First-principles data

1. orthorhombic TiSi2 (Fddd), isolated [001] nanowire with a diameter of 0.43 nm, made, crystal axes a, b, c in increasing length, each repeating unit containing 9 atoms as Ti3Si6: r2SCAN (remark: partly reconstructed from the ideal cut; magnetic here, unlike the bulk, perhaps spuriously; another spin state competes) calculated band gap energy Eg 0.26 eV; vs measured: undoped TiSi2 (Fddd): band gap 0 eV (a metal, no gap)